DFT results

In3GaSe2S2 in R3m, ε_biax = +1.6% in the (0001) plane | r²SCAN+D3(BJ) | cell parameter a: 3.931 angstrom | lattice parameter c: 48.69 angstrom | calculated density: 4.864 g/cc | avg. NN distance rNN: 2.556 angstrom | minimum first-shell distance around Ga: 2.446 angstrom | longest Ga bond length in the first coordination shell: 2.622 angstrom
NaSrHg2 in Fm-3m | DFT-PBEsol | cell parameter a: 7.626 angstrom | calculated density: 7.665 g/cc | avg. NN distance rNN: 3.302 angstrom
1T-SnSe2 in P-3m1, ε_[1-100] = -2.25%, uniaxial | PBE+D3(BJ) | cell parameter a: 3.782 angstrom | lattice parameter c: 6.063 angstrom | calculated density: 6.034 g/cc | avg. NN distance rNN: 2.705 angstrom | minimum first-shell distance around Se: 2.705 angstrom | longest Se bond length in the first coordination shell: 2.731 angstrom; vs experiment: unstrained SnSe2 (P-3m1): a = 3.811, c = 6.137 Å (powder X-ray diffraction); unstrained SnSe2 (trigonal, P-3m1): density = 6.01 g/cm³
SnSiO4 in Pc, +3% biaxial strain in the (001) plane | DFT-r2SCAN | cell parameter a: 5.393 angstrom | b-axis lattice constant: 5.462 angstrom | lattice parameter c: 9.078 angstrom | calculated density: 3.250 g/cc | avg. NN distance rNN: 1.677 angstrom | minimum first-shell distance around O: 1.624 angstrom
TiO2 in P3221, ε_biax = -1.2% in the (11-20) plane | DFT-PBEsol | cell parameter a: 5.652 angstrom | lattice parameter c: 6.199 angstrom | calculated density: 2.313 g/cc | avg. NN distance rNN: 1.808 angstrom | minimum first-shell distance around Ti: 1.808 angstrom | longest Ti bond length in the first coordination shell: 1.809 angstrom; vs experiment: unstrained TiO2 (rutile, P42/mnm): density = 4260 kg/m³ (298 K)
Sn4GeS5Se5 in P3m1, -1% uniaxial strain along [11-20] | PBE+D3(BJ) | cell parameter a: 3.707 angstrom | lattice parameter c: 29.47 angstrom | calculated density: 5.252 g/cc | avg. NN distance rNN: 2.611 angstrom | minimum first-shell distance around Ge: 2.497 angstrom | longest Ge bond length in the first coordination shell: 2.527 angstrom
Ti8Si7Ge in P2/m, ε_[100] = -1.2%, uniaxial | DFT-PBE | cell parameter a: 4.190 angstrom | b-axis lattice constant: 7.352 angstrom | lattice parameter c: 7.657 angstrom | calculated density: 4.591 g/cc | avg. NN distance rNN: 2.640 angstrom | minimum first-shell distance around Si: 2.624 angstrom
Zn6MnO8 in Fm-3m | DFT (LDA) | cell parameter a: 8.369 angstrom | calculated density: 6.517 g/cc | avg. NN distance rNN: 1.996 angstrom